Computed values

A substitutional Rb impurity at the Ba site (Rb_{Ba}) in cubic barium disilicide (1 out of 8) was studied in DFT (PBEsol), where its energy of substitution equals 1.5 eV.

Pd₃Ca₂ (P4/mbm) was studied in OFR2 (remark: doubtful: the k-mesh, or the interpolation on it, may be too coarse), where its D(E) averaged from about 0.2 eV below to about 0.2 eV above EF equals 0.341 states/eV per atom.

A neutral U vacancy in U2W (I4/mmm) (27-atom cell, W-rich) was studied in r2SCAN meta-GGA, where its ΔEf equals 2.5 eV.

A neutral vanadium vacancy defect (Va_{V}) (next to 3 C and 3 N) in V₂Nb₃C₂N₃ (P3m1) (simulation box of 40 atoms) was studied in r2SCAN+SOC, where its D(E) averaged from about 0.4 eV below to about 0.4 eV above EF equals 0.411 states/eV per atom.

A substitutional Pd impurity at the Ni site (Pd_{Ni}) in NiMo₃ (Pm3̄n) (1 out of 8) was studied in optPBE-vdW (remark: doubtful: it includes the strain energy of another functional's geometry), where its energy of substitution equals 0.2 eV.

V substituting for Zr in rock-salt ZrN (Fm-3m) (12.5% V) was studied in DFT (PBEsol), where its D(E) averaged from about 0.4 eV below to about 0.4 eV above EF equals 0.337 states/eV per atom, its near-EF spin polarization equals 1.79 %, its total magnetic moment per cell equals 1.206 Bohr magnetons and its largest atomic spin magnetic moment equals 1.135 Bohr magnetons.

Within BEEF-vdW, BaIrP (Cmce) (remark: doubtful: it includes the strain energy of another functional's geometry) is found to have an E_form of -0.9 eV/atom.

Mg2YNi (Cmcm) was studied in DFT (PBEsol), where its E_form equals -0.2 eV/atom.

Within DFT (PBEsol), a TaTiB₃(001) slab (Cmcm) (10.7 Å thin film) is found to have a WF of 4.4 eV.

SnCoFeCuGe (Pmma) was studied in DFT (PBEsol), where its D(E) averaged from about 0.4 eV below to about 0.4 eV above EF equals 0.723 states/eV per atom, its near-EF spin polarization equals -16.50 %, its Hill shear modulus equals 81.21 GPa, its E_Hill equals 207.6 GPa, its largest normal-mode wavenumber at the simulation cell's Brillouin-zone center equals 302.9 1/cm and its largest atomic spin magnetic moment equals 1.400 Bohr magnetons.

The (110) surface of ScNiCu (I4mm) (9.0 Å film) was studied in r2SCAN meta-GGA, where its D(E) averaged from about 0.2 eV below to about 0.2 eV above EF equals 0.690 states/eV per atom.

Neutral antisite Sn on the Pt sublattice (Sn_{Pt}) (next to 3 S and 3 Se) in Pt₃SnS₃Se₅ (Pm) (simulation box of 24 atoms) was studied in r2SCAN+D3(BJ), where its mean radial shift ⟨Δr⟩ of the defect's first neighbours (negative if inward) equals 0.157 Å and its maximum atomic displacement in the host lattice equals 0.178 Å.

Pt substituting for Ni in hcp Ni (P63/mmc) (1 in 36) was studied in DFT-LDA (remark: doubtful: it includes the strain energy of another functional's geometry), where its energy of substitution equals 0.0 eV.

Tl₂NaKCl₈ (I4̄) was studied in TM, where its conduction-band effective mass equals 0.54 m0.

Within HSE12, Mo₂WSSe₅ (Cm) is found to have a calculated energy gap of 1.6 eV.

ordered In₀.₅Al₀.₅S (C2) was studied in DFT (PBEsol), where its wavenumber of the lowest-lying optical phonon at the Brillouin zone centre (negative if imaginary) equals 28.34 1/cm.

Within PET-OMat-S (machine-learned potential), a neutral Al vacancy (site 1 of 2) in Ga2AlP3 (Pm) (24-atom cell, from the pure elements) is found to have a ΔEf of 4.7 eV.

Within GFN1-xTB (tight binding), TiNbSe4 (C2/m) is found to have a D(E) averaged from about 0.4 eV below to about 0.4 eV above EF of 1.328 states/eV per atom.

A neutral Ga vacancy defect (Vac_{Ga}) (3-fold site) in Ga₅PdLa (P4/mmm) (28-atom cell, chemical potentials of the pure elements) was studied in HSE06 hybrid DFT (remark: doubtful: it includes the strain energy of another functional's geometry), where its ΔEf equals 0.9 eV.

orthorhombic barium orthosilicate (Pnma) was studied in r2SCAN meta-GGA, where its a equals 7.519 Å, its unit cell dimension b equals 5.804 Å and its lattice parameter c equals 10.25 Å. Experimentally, it has a = 7.507, b = 5.811, c = 10.22 Å (powder XRD, on the paper's own axes).

a Ga₄CuPt₂Ba(101̄0) slab (R3̄m) (4.9 Å thin film) was studied in r2SCAN+SOC (remark: doubtful), where its D(E) averaged from about 0.2 eV below to about 0.2 eV above EF equals 0.373 states/eV per atom.

Within r2SCAN meta-GGA, a thin film exposing the (110) face of InLa (thickness ≈ 14 Å, Cd substituted for the outermost In) is found to have a WF of 3.1 eV.

Within r2SCAN meta-GGA, a neutral Si self-interstitial (Siᵢ) in ordered Ge₀.₄Si₀.₆ (I4̄m2) (simulation box of 30 atoms) is found to have a maximum atomic displacement in the host lattice of 1.407 Å.

Within r2SCAN meta-GGA, a neutral Ga vacancy defect (Vac_{Ga}) (9-fold site) in Ga₅Rh₂ (P1̄) (simulation box of 28 atoms) is found to have a D(E) averaged from about 0.4 eV below to about 0.4 eV above EF of 0.271 states/eV per atom.

Within DFT-LDA, a neutral Zn vacancy defect (Vac_{Zn}) in a sheet of ZnYPS (32-atom cell, chemical potentials of the pure elements) (remark: doubtful: it includes the strain energy of another functional's geometry) is found to have a ΔEf of 1.9 eV.

a Zn₄Rh₂GeSi(112̄0) slab (P6̄m2) (4.1 Å thin film) was studied in r2SCAN+SOC, where its WF equals 4.7 eV.

Al₈Ga₆Ba₄SiGe (I4̄2m) was studied in r2SCAN meta-GGA, where its average volume per atom equals 23 Å3/atom.

The (11-20) surface of Ru3Co2Ni (P3m1) (6.6 Å film) was studied in DFT-LDA (remark: doubtful: it includes the strain energy of another functional's geometry), where its surface formation energy equals 3.6 J/m².

Within r2SCAN meta-GGA, Hf3Zr3Fe8In2 (Cm) is found to have an average volume per atom of 15 Å3/atom.

A thin film exposing the (100) face of CuAsSe₂ (about 8 Å thick, orientation given in the ordered crystal's axes, with antimony in place of the outermost arsenic) was studied in MS0, where its CBM depth below vacuum equals 4.3 eV.

Within HSE06 hybrid DFT, a Ni₃Rh(111) slab (Pm3̄m) (6.2 Å thin film) is found to have a net magnetization of 1.0 μB/atom.

Within r2SCAN meta-GGA, TaZr₅Ge₄ (P4/m) is found to have a D(E) averaged from about 0.4 eV below to about 0.4 eV above EF of 0.597 states/eV per atom.